Calculated properties

According to PBEsol, Pb3ZrTi2O9 [Pmm2] (-1% biaxial strain in the (001) plane) has a volume of 13.4 Å³/atom.
At the GFN1-xTB (tight binding) level, GeNi$_4$Si$_3$ [Pm, no. 6] (-0.75% biaxial strain in the (010) plane) (remark: doubtful: it relaxed to a cell whose proportions differ from the given one's by over 8%) shows a volume of 13.7 Å³/atom.
At the CHGNet 0.3.0 (machine-learned potential) level, As$_2$Cu$_2$Sr [P-3m1, no. 164] shows a volume of 21.1 Å³/atom.
Experiment gives CNb (Fm-3m) a volume of 11.16 Å³/atom (diffraction). According to LAK, cubic CNb has a volume of 11.5 Å³/atom.
At the LDA level, CuPt [P4mm, no. 99] (-4.5% uniaxial strain along [100]) shows a volume of 12.8 Å³/atom.
According to r2SCAN, N$_3$TaW$_2$ [I4/mmm, no. 139] has a volume of 10.8 Å³/atom.
According to PBEsol, CCa$_2$LaP [P4mm, no. 99] (at 6 GPa) has a volume of 21.2 Å³/atom.
According to r2SCAN, Al$_2$W [Fm-3m, no. 225] has a volume of 18.7 Å³/atom.
According to PET-OMat-S (machine-learned potential), AgAu$_2$CuNa$_{12}$O$_8$ [Amm2, no. 38] (-1% biaxial strain in the (001) plane) has a volume of 18.0 Å³/atom.
At the MACE-MPA-0 (machine-learned potential) level, Pb$_2$STe [R-3m, no. 166] (+2% uniaxial strain along [11-20]) shows a volume of 31.5 Å³/atom.
At the LDA level, Cd$_2$MgS$_3$ [Pmn2$_1$, no. 31] shows a volume of 23.5 Å³/atom.
According to PBE, Ge$_5$Sn$_3$ [P3m1, no. 156] has a volume of 28.4 Å³/atom.
According to PET-OMat-S (machine-learned potential), Ge$_2$NiPt$_3$Si$_2$ [Pm, no. 6] has a volume of 15.3 Å³/atom.
In the lab, LiZn (Fd-3m) shows a volume of 15.14 Å³/atom (diffraction). At the PBEsol level, LiZn [P4/mmm, no. 123] (remark: doubtful) shows a volume of 14.2 Å³/atom.
At the LDA level, CSi$_3$ [P-4m2, no. 115] (+2.4% biaxial strain in the (001) plane) shows a volume of 14.8 Å³/atom.
According to PBE+D3, Al$_4$AsP$_2$Sb [Pmm2, no. 25] has a volume of 23.3 Å³/atom.